With PET-OMat-S+D3(BJ) (machine-learned potential), we obtain for ordered Bi$_2$Se$_{2.5}$S$_{0.5}$ (space group Pm) an energy of mixing from Bi2S3 and Bi2Se3 in the R-3m structure of 5.966 meV/atom.
Calculations on a sheet of Ga2SeS (space group P3m1) (1 layer) with PBE+D3(BJ) (remark: doubtful) yield an electron affinity of 3.89 eV.
Calculations on the (11-20) surface of B3N2P (space group P3m1) (8.3 Å film) with r²SCAN yield a calculated smallest direct gap of 1.234 eV.
With r²SCAN+rVV10, we obtain for Ni2Cu3 (space group C2/m) (remark: doubtful: it includes the strain energy of another functional's geometry) a formation energy of 0.05 eV per atom.
With r²SCAN, we obtain for HfZrNbN3 (space group Imm2) a density of states within about 0.4 eV of the Fermi level of 0.320 states/eV per atom.
With PBEsol, we obtain for N$_{\mathrm{C}}$ (next to 3 Ti and 3 V) in Ti$_3$VAl$_2$C$_2$ (space group P3m1) (with 25% nitrogen) a density of states within about 0.4 eV of the Fermi level of 0.464 states/eV per atom.
With PBE, we obtain for a (11$\bar{2}$0)-oriented surface of AlCu$_2$InO$_4$ (space group P$\bar{3}$m1) (6.2 Å thick film) an ionization potential of 4.72 eV.
With r²SCAN, we obtain for an ultrathin sheet of C (space group R$\bar{3}$m) (2L) an ionization potential of 4.33 eV. When C (graphene, P6/mmm) is measured, the ionisation energy is 4.6 eV (monolayer).
Calculations on GeSiN$_2$O (space group P2$_1$) with MACE-MPA-0 (machine-learned potential) yield a formation energy of -1.19 eV per atom.
With PBEsol, we obtain for a (110)-oriented surface of chalcopyrite CuGaSe$_2$ (7.9 Å thick film) an ionization potential of 5.18 eV.
With LDA, we obtain for a (0001)-oriented surface of Mg (space group R$\bar{3}$m) (20.8 Å thick film) a work function of 3.80 eV. In the lab, Mg (hcp, P63/mmc) shows a work function of 3.84 eV ((0001) face).
Calculations on Ge$_{\mathrm{Si}}$ in SiO$_2$ (space group I4$_1$/amd) (sublattice concentration 1/10) with PBEsol (remark: doubtful) yield a substitution energy of 3.16 eV.
Calculations on a (110)-oriented surface of NbCo$_2$Al (space group P4/mmm) (4.0 Å thick film) with PBEsol yield a work function of 3.97 eV.
Calculations on AuLi3 (space group Fm-3m) with WC yield a density of states within about 0.4 eV of the Fermi level of 0.331 states/eV per atom.
Calculations on a (001)-oriented surface of gamma-SnF$_2$ (space group P4$_1$2$_1$2) (8.2 Å thick film) with LDA (remark: doubtful: it includes the strain energy of another functional's geometry) yield a surface energy of 0.44 J/m².
With PBE, we obtain for P substituting for S in Cu2S (space group Cmcm) (1 in 8) a substitution energy of 0.54 eV.
Calculations on a (010)-oriented surface of RuAs$_4$ (space group P2$_1$/c) (7.6 Å thick film) with r²SCAN yield a surface energy of 1.29 J/m².
With SevenNet-0 (machine-learned potential), we obtain for the (010) surface of SiGe2N4 (space group P21/m) (6.0 Å film) a surface energy of 2.02 J/m².
With LDA, we obtain for a (10$\bar{1}$0)-oriented surface of anti-CdI2-type Ti$_2$O (space group P$\bar{3}$m1) (12.9 Å thick film) a density of states within about 0.2 eV of the Fermi level of 0.995 states/eV per atom.
Calculations on a (110)-oriented surface of Heusler LiPd$_2$Ge (8.5 Å thick film) with r²SCAN yield a surface energy of 0.91 J/m².
With LDA, we obtain for Nb$_2$Cd$_3$Sb$_2$P$_2$ (space group Cmm2) a density of states within about 0.4 eV of the Fermi level of 0.630 states/eV per atom.
Calculations on Cs$_2$PbCl$_6$ (space group I4/mmm) with PBEsol yield a calculated band gap of 1.36 eV.
Calculations on a (111)-oriented surface of CoCu$_2$ (space group Fm$\bar{3}$m) (9.6 Å thick film) with MEAM (force field) (remark: doubtful: the cells may differ in a second way, such as a distortion that only some of them made, so their differences needn't come from the stated change) yield a surface energy of 0.37 J/m².
With HSE06@PBE, we obtain for the (010) surface of GaAl3N4 (space group Cm) (4.7 Å film) an ionization potential of 6.29 eV.
Calculations on Mg$_{\mathrm{Li}}$ in inverse perovskite LiBaF$_3$ (sublattice concentration 1/8) with PBEsol yield a lattice constant a of 3.982 Å, a mean distance from the doped site to its 6 nearest neighbours of 1.954 Å and a change in volume per atom of 2.072 %.
Calculations on Ni$_{\mathrm{Zn}}$ in MgCdZnO$_3$ (space group Cm) (sublattice concentration 1/6) with HSE06 (remark: doubtful: the step to a band edge, which was taken from another method's bands, may not hold here) yield a calculated widest gap near the Fermi level of 1.161 eV and a calculated gap between filled and empty levels of 1.161 eV.
Calculations on V$_{\mathrm{Zr}}^{0}$ (next to 6 N) in HfZr$_4$CN$_4$ (space group C2/m) (30 atoms per supercell) with PBE yield a density of states within about 0.4 eV of the Fermi level of 0.241 states/eV per atom.
Calculations on an ultrathin sheet of MgSn$_2$GeO$_4$ (space group Pm) (1 layer thick) with rVV10 (remark: doubtful) yield a mean electron effective mass of 0.66 electron masses.
With r²SCAN, we obtain for Sb$_{\mathrm{Sn}}$ in Hf$_2$CSn MAX phase (sublattice concentration 1/8) a lattice constant a of 3.337 Å, a lattice constant c of 14.32 Å, a mean distance from the doped site to its 12 nearest neighbours of 3.192 Å and a change in volume per atom of -0.011 %.
With r²SCAN, we obtain for P substituting for C in Si3C (space group P-4m2) (1 in 8) a lattice constant a of 3.492 Å, a lattice constant c of 4.983 Å, a mean distance from the doped site to its 4 nearest neighbours of 2.343 Å and a change in volume per atom of 3.472 %.
With PBE+rVV10L, we obtain for VWSi$_4$ (space group Cmmm) a density of states within about 0.2 eV of the Fermi level of 0.326 states/eV per atom.
With PBEsol+D3, we obtain for an ultrathin sheet of 1T-SnSSe (1 layer thick) (remark: doubtful) an electron affinity of 5.06 eV.